We ran DFT-PBE on the (0001) face of hexagonal close-packed Lu (t_film = 8.0 Å) and found that its density of states within about 0.2 eV of the Fermi level is 1.747 states/eV per atom. We ran DFT (LDA) on a free-standing 2D crystal of 3R-WS₂ (1 layer thick) and found that its electron affinity is 4.0 eV. When rutile VO2 (P42/mnm) is calculated with PET-OMat-S (machine-learned potential) (remark: doubtful: it relaxed to a cell whose proportions differ from the given one's by over 8%), the volume is 10 Å³ per atom. Measurements on it find a volume of 9.77 Å³/atom (diffraction). We ran DFT-PBE on O substituting for N in Ti2CN (P4/mmm) (25% O) and found that its lattice constant a is 3.037 Å, its lattice constant c is 4.293 Å, its mean distance from the doped site to its 6 nearest neighbours is 2.197 Å and its change in volume per atom is 0.387 %. We ran PET-MAD-S 1.6 (machine-learned potential) on the (10-10) surface of Mg2Sn (P-62m) (9.7 Å film) and found that its surface energy is 0.6 J/m². We ran DFT-r2SCAN on a free-standing 2D crystal of 3R-NbS₂ (number of layers: 4) and found that its density of states within about 0.2 eV of the Fermi level is 0.833 states/eV per atom. When PbZn₃LaSi (P6₃/mmc, #194) is calculated with PET-OMat-S (machine-learned potential), the bulk modulus is 58 GPa. When K6ZnSe4 (P63mc) is calculated with PET-OMat-S (machine-learned potential), the formation energy is -1.1 eV per atom. We ran DFT-PBE on Al₂GaInO₆ (Cm, #8) (remark: doubtful) and found that its hole mass (harmonic mean over directions) is 3.594 m_e. When a neutral vacant Si site (VSi) in ZrGe₃Si₂N₈ (R3̄m, #166) (cell size N_atoms = 28) is calculated with DFT-PBEsol (remark: doubtful: the moment doesn't fit the electron count, so bands are partly filled on this k-mesh), the net spin moment of the cell is 0.707 μB and the largest spin moment on one atom is 0.092 μB. We ran DFT-PBE on a neutral vacant H site (VH) (site 2 of 3) in Ti₄H₅ (P4̄2m, #111) (cell size N_atoms = 36) and found that its mean outward shift of the defect site's first shell of neighbours is -0.084 Å and its largest shift of a host atom is 0.091 Å. When S replacing N (SN) (site 4 of 4) in Sn₃N₄ (P31c, #159) (1 of 16 replaced) is calculated with PBEsol+D3 (remark: doubtful: it includes the strain energy of another functional's geometry), the substitution energy is -0.3 eV. When a free-standing 2D crystal of SnGeS₂Se₂ (Pm, #6) (number of layers: 2) is calculated with rev-vdW-DF2 (remark: doubtful), the ionization potential is 6.3 eV. When Cl replacing S (ClS) (site 2 of 2) in Hf₂SSeTe₂ (Cm, #8) (1 of 4 replaced) is calculated with optB88-vdW (remark: doubtful: it includes the strain energy of another functional's geometry), the substitution energy is 0.3 eV. We ran DFT-PBEsol on the (112̄0) face of WTaN₂ (P3m1, #156) (t_film = 7.6 Å) and found that its surface energy is 1.5 J/m². We ran DFT-PBEsol on Al replacing Fe (AlFe) in tetragonal FeZr₂ (1 of 8 replaced) and found that its density of states within about 0.4 eV of the Fermi level is 1.122 states/eV per atom. When Cu replacing Mg (CuMg) (site 1 of 2) in MgS (P6₃mc, #186) (1 of 16 replaced) is calculated with DFT-r2SCAN, the substitution energy is 3.7 eV. When MoPt2-type Pt₂V (Immm, #71) is calculated with PET-MAD-S 1.6 (machine-learned potential), the volume is 14 Å³ per atom. As measured, Pt2V (Immm) has a volume of 14.39 Å³/atom (diffraction). When ZnCd₃SeSTe₂ (Cm, #8) is calculated with PBE+D4, the volume is 29 Å³ per atom. When W replacing Nb (WNb) in MoNbS₄ (P6̄m2, #187) (1-in-4 doping, with +3% equibiaxial strain parallel to (0001)) is calculated with PET-OMat-S (machine-learned potential) (remark: doubtful: it includes the strain energy of another functional's geometry), the substitution energy is 0.6 eV. We ran MACE-MPA-0 (machine-learned potential) on the (100) face of NiCo₂Si₆ (Immm, #71) (t_film = 5.7 Å) and found that its surface energy is 1.5 J/m². When a thin (112̄0)-oriented layer of Bi (around 12 Å in thickness) is calculated with DFT-PBE, the work function is 4.2 eV. We ran PBE0@PBE on the (100) surface of HfO2 (P42/nmc) (3.6 Å film) and found that its calculated band gap is 6.3 eV. Experiment gives bulk HfO2 (monoclinic, P21/c) a band gap of 5.7 eV. When ordered Ga₀.₂In₀.₈Sb (Imm2, #44) is calculated with DFT-r2SCAN, the formation energy is -0.2 eV per atom.